DFT results

With derived from a Pourbaix diagram (r2SCAN, with tabulated energies of ions and oxides), we obtain for cubic CoSe2 (Pa-3) a highest energy above the Pourbaix hull per Co atom at pH 0 for potentials from −0.2 to 0.2 V of 0.70 eV.